First-principles data

[r2SCAN+D3(BJ)] NiSnBi in R-3m: cell volume per atom = 23 Å3/atom
[DFT (PBEsol)] Co₄CuAl₅ in R-3m, +2% (0001) biaxial strain: cell volume per atom = 12 Å3/atom
[MS1] Pb₂Mg₂SeTe₃ in P-4m2: cell volume per atom = 38 Å3/atom
[HSE06 hybrid DFT] MgHg₂ZnTe₄ in Pmm2, uniaxial strain ε = -2% along [001]: cell volume per atom = 33 Å3/atom
[DFT (PBEsol)] Ta₂Ru₃IrCo₂ in Pmm2: cell volume per atom = 14 Å3/atom
[EAM (force field)] FePtCo₁₄ in Amm2: cell volume per atom = 11 Å3/atom
[HISS] HfIrAu in Cmcm: cell volume per atom = 18 Å3/atom
[r2SCAN meta-GGA] La₂NiSe₄ in Fmmm: cell volume per atom = 25 Å3/atom
[r2SCAN meta-GGA] Zr5Se4 in I4/m, +1% uniaxial strain along [110]: cell volume per atom = 22 Å3/atom
[HSE06 hybrid DFT] AgIn₂F₇ in R-3m: cell volume per atom = 14 Å3/atom
[r2SCAN meta-GGA] Sn₃Ni₂ in P-3m1: cell volume per atom = 19 Å3/atom
[r2SCAN meta-GGA] FePd₃Pt₅ in Imm2, nonmagnetic calculation: cell volume per atom = 15 Å3/atom
[HSE06 hybrid DFT] B1 lanthanum nitride: cell volume per atom = 18 Å3/atom [measured: volume = 18.30 Å³/atom (diffraction)]
[MACE-MPA-0 (machine-learned potential)] Mn₅Ru in Amm2: cell volume per atom = 12 Å3/atom
[r2SCAN meta-GGA] Pb₄SiGe₃ in R3m: cell volume per atom = 30 Å3/atom
[PET-OMat-S (machine-learned potential)] MgHf2Ni4Al in P-31m: cell volume per atom = 15 Å3/atom
[PET-OMat-S (machine-learned potential)] LuAgCuAl in F-43m: cell volume per atom = 18 Å3/atom
[DFT (PBEsol)] chalcopyrite silver aluminum selenide, uniaxial strain ε = -1.6% along [110]: cell volume per atom = 24 Å3/atom [measured: unstrained AgAlSe2 (I-42d): volume = 23.83 Å³/atom (diffraction)]
[r2SCAN meta-GGA] Co₂Sn₃ in P6₃/mmc: cell volume per atom = 18 Å3/atom
[r2SCAN meta-GGA] Ag₂SnS₂Te in Imm2: cell volume per atom = 27 Å3/atom
[HSE06 hybrid DFT] Hg₃Zn₅S₆Te₂ in P3m1, uniaxial strain ε = -0.5% along [0001]: cell volume per atom = 24 Å3/atom
[DFT (PBEsol)] CoFe₇ in Fm-3m (remark: doubtful): cell volume per atom = 10 Å3/atom
[DFT-LDA] Mn₂C in Pnnm, 90° magnetic spiral (remark: doubtful): cell volume per atom = 9 Å3/atom
[DFT (PBEsol)] Ti₅Pt₄NiGe₅ in R3m: cell volume per atom = 17 Å3/atom